First-principles data

MACE-MPA-0 (machine-learned potential) run on CoIr in No. 166, under biaxial strain of +0.5% in the (0001) plane finished: volume per atom = 13.1 Å³/atom
PBEsol run on Hf2Mo2CN in Cmmm, +2% biaxial strain in the (010) plane finished: volume per atom = 14.1 Å³/atom
PBEsol run on LiLaBi2 in P4/nmm, -0.75% uniaxial strain along [110] finished: volume per atom = 27.3 Å³/atom
PBE run on Zn3Cs2N2Se in No. 191 finished: volume per atom = 30.9 Å³/atom
MACE-MPA-0 (machine-learned potential) run on NbW2CrC4 in No. 25 finished: volume per atom = 10.2 Å³/atom
PBE run on Ni17Ho2C3 in No. 166 finished: volume per atom = 11.6 Å³/atom
rVV10 run on Ca3H2I4 in No. 139, at 1.5 GPa finished: volume per atom = 35.0 Å³/atom
PET-MAD-S 1.6 (machine-learned potential) run on ZnMgO2 in No. 160, under biaxial strain of -1.6% in the (0001) plane finished: volume per atom = 11.6 Å³/atom
SevenNet-l3i5+D3(BJ) (machine-learned potential) run on Cu2ScAlO4 in P-3m1 finished: volume per atom = 11.3 Å³/atom
PBE+U run on Mn3PF12 in No. 229 finished: volume per atom = 15.7 Å³/atom
LDA run on α-Ga2O3 in No. 167, at 15 GPa finished: volume per atom = 9.0 Å³/atom; vs observed: Ga2O3 (C2/m) at ambient pressure: volume 10.44 Å³/atom (273 K, diffraction)
PBE run on Cu3MgS4 in No. 99, at 8 GPa finished: volume per atom = 16.1 Å³/atom